Computed values

Within MACE-MPA-0 (machine-learned potential), bismuth oxyselenide (space group No. 139) is found to have an atomic volume of 19.1 Å³ per atom. As measured, it has a volume of 18.49 Å³/atom (diffraction).
the Ir-Ga-Al compound IrGa4Al (space group No. 140) (-2.4% (001) biaxial strain) was studied in PET-MAD-S 1.6 (machine-learned potential), where its E_strained − E_unstrained equals 12.39 meV per atom and its mean biaxial stress (tension positive) equals -5.156 GPa.
caesium tribromide (space group No. 166) was studied in HSE06, where its theoretical minimum vertical band gap equals 3.743 eV and its directionally averaged hole effective mass (harmonic mean) equals 1.989 m₀.
Within r2SCAN, scandium disilicide (space group No. 63) is found to have an atomic volume of 16.8 Å³ per atom. Measurements on ScSi2 (P6/mmm) find a volume of 14.97 Å³/atom (diffraction).
the Co-Pt-Cu compound Co2Pt2Cu3 (space group No. 12) was studied in optPBE-vdW, where its net magnetization equals 0.54 μB/atom.
Within r2SCAN+D3(BJ), Ag2N2C2SO (space group No. 6) is found to have an atomic volume of 16.3 Å³ per atom.
Within r2SCAN, ordered Al0.875In0.125As (space group No. 164) (cell parameters taken from Al7InP8) is found to have a DOS near EF (about ±0.4 eV) of 0.171 states/eV per atom.
Within PBEsol, the Ag-Ga compound Ag8Ga (space group No. 139) (cell parameters taken from Ag8Pb) is found to have a stiffness matrix element C44 of 31.35 GPa, a Poisson's ratio (Voigt–Reuss–Hill average) of 0.374, a longitudinal sound velocity vl (polycrystalline) of 3.261 km/s, a speed of sound (shear waves, polycrystal) of 1.465 km/s and a Debye temperature from elastic wave velocities of 188.6 K.
Within r2SCAN, the Cr-Ru-Co-Al compound CrRuCo4Al2 (space group No. 166) is found to have a net magnetization of 1.00 μB/atom.
the Y-Cu-Zn-Ga compound Y2CuZn4Ga3 (space group No. 115) (-1% (100) biaxial strain) was studied in HSE06 (remark: doubtful), where its DOS near EF (about ±0.2 eV) equals 0.277 states/eV per atom.
Ba2Pb2As2O (space group I4/mmm) was studied in PBEsol, where its DOS near EF (about ±0.2 eV) equals 0.162 states/eV per atom.
GdVO4 (space group P2/c) (on the lattice of GdTaO4) was studied in PBEsol, where its net magnetization equals 1.17 μB/atom.
Within r2SCAN, 21R-carborundum (space group No. 160) (at 8 GPa) is found to have a change in cell volume of -3.247 %.
In2AlGa2P4As (space group No. 8) (-1.2% uniaxial strain parallel to [100]) was studied in HSE06, where its atomic volume equals 22.7 Å³ per atom.
Within PET-OMat-S (machine-learned potential), CoPt2PdSi4 (cobalt platinum palladium silicide) (space group No. 6) (remark: without LO-TO splitting) is found to have a highest-frequency Γ mode without LO–TO splitting of 422 1/cm.
Within HSE06+D3(BJ), C7H3F2P (space group No. 11) (remark: doubtful: the cell isn't fully relaxed) is found to have a CBM effective mass of 2.46 m₀.
the Cu-Ni-Sn compound Cu5NiSn2 (space group No. 160) was studied in PBEsol, where its atomic volume equals 13.6 Å³ per atom.
Within r2SCAN, AgC5N6H3 (space group No. 14) (remark: without LO-TO splitting) is found to have a highest-frequency Γ mode without LO–TO splitting of 3198 1/cm.
iron triiodide (space group No. 148) was studied in HSE06, where its net magnetization equals 1.25 μB/atom.
MnPb3S2Te2 (space group R-3m) was studied in PBEsol, where its atomic volume equals 26.7 Å³ per atom.
α-La2WO6 (-0.75% (001) biaxial strain) was studied in TASK, where its directionally averaged hole effective mass (harmonic mean) equals 2.763 m₀.
the Ba-Ga-Sn compound Ba2Ga7Sn (space group No. 115) was studied in r2SCAN, where its unit-cell parameter a equals 4.679 angstrom, its unit-cell edge length c equals 10.77 angstrom, its crystal density equals 6.207 g/cm^3 and its mean nearest-neighbour (NN) spacing equals 2.825 angstrom.
Within LDA, TaCoGe2 (tantalum cobalt germanide) (space group No. 129) is found to have a DOS near EF (about ±0.2 eV) of 0.504 states/eV per atom.
Within r2SCAN, La2Ni4GeSb3 (space group No. 115) is found to have a unit-cell parameter a of 4.412 angstrom, a unit-cell edge length c of 9.966 angstrom, a crystal density of 8.136 g/cm^3 and a mean nearest-neighbour (NN) spacing of 2.680 angstrom.